| Formula | Symmetry | System | Method | Remark | Computed smallest valence-to-conduction band separation at the same k-point [eV] | experiment |
|---|---|---|---|---|---|---|
| InAlP2 | I-42d, No. 122 | with r2SCAN cell and atomic positions | QSGW with the vertex | - | 2.61 | In0.5Al0.5P (zincblende random alloy, F-43m): smallest direct gap 2.6 eV (film, low-temperature optical absorption) |
| cesium triborate (CsB3O5) | P212121, No. 19 | with r2SCAN cell and atomic positions | G0W0@r2SCAN, plus r2SCAN's shift by spin-orbit coupling | - | 8.89 | optical gap 7.42 eV (absorption edge) |
| orthorhombic zinc germanium nitride | Pna21, No. 33 | - | vdW-DF2 | - | 1.18 | band gap 3.4 eV (direct) |
| HgCl2 | Pnma | on the r2SCAN+rVV10 structure | B3LYP | it relaxed far from the starting structure | 4.38 | optical gap 4.45 eV (300 K, optical absorption edge) |
| KSb | P21/c, No. 14 | - | LAK | - | 0.95 | band gap 0.9 eV |
| K2SO4 | Pnma | - | AM05 | - | 5.40 | - |
| cubic CsSnCl3 | Pm-3m | on the r2SCAN+rVV10 structure | QSGW | - | 2.50 | band gap 2.83 eV (cubic perovskite, powder, 300 K, UV-visible diffuse reflectance) |
| Nd4InSbS9 | P43212, No. 96 | with r2SCAN cell and atomic positions | G0W0@r2SCAN | 4f levels left out | 3.55 | - |
| platinum diselenide (PtSe2) | P-3m1, No. 164 | with r2SCAN cell and atomic positions | G0W0@r2SCAN, plus r2SCAN's shift by spin-orbit coupling | - | 1.26 | - |
| orthorhombic tin(II) selenide | Pnma, No. 62 | based on the r²SCAN-rVV10 crystal structure | PBE0 | - | 1.86 | smallest direct gap 1.3 eV (bulk) |
| CuCd(SeO3)2 | P21/c, No. 14 | - | revPBE+D3 | - | 0.96 | - |
| Zn3In2S6 | P3m1 | - | HSE06 | - | 0.76 | band gap 2.8 eV (optical absorption) |